Computed values

compound & space group & case & functional & volume [Å³ per atom] & observed \\
\hline
SrAl2TiO6 & Imm2, #44 & -1% biaxial strain in the (010) plane & rigid-ion Morse (force field) & 10.3 & - \\
Li2BiPF12 & P-1, #2 & - & PET-MAD-S 1.6 (machine-learned potential) & 12.1 & - \\
Sn2GeC & P-4m2, #115 & - & DFT (PBEsol) & 21.6 & - \\
TiReS4 & P-6m2, #187 & at 6 GPa & optB88-vdW & 17.1 & - \\
IrCoAl2 & P4/mmm, #123 & -1% uniaxial strain along [110] & MACE-MPA-0 (machine-learned potential) & 12.6 & - \\
Fe4Ta2O9 & P-3c1, #165 & - & MACE-MPA-0 (machine-learned potential) & 11.8 & - \\
MnCdC2O6 & R-3, #148 & - & DFT (PBEsol) & 10.7 & - \\
GaBP2 & P-4m2, #115 & - & DFT (r2SCAN) & 15.8 & - \\
LaTi2TaO8 & I-4m2, #119 & - & SevenNet-l3i5 (machine-learned potential) & 13.4 & - \\
beta-HgS & F-43m & - & PET-OMat-S+D3(BJ) (machine-learned potential) & 25.9 & volume 25.05 Å³/atom (diffraction) \\
ZrIn & Pm-3m, #221 & - & DFT (PBEsol) & 21.5 & - \\
ZrWN2 & P4/mmm, #123 & - & DFT (PBE) & 11.1 & - \\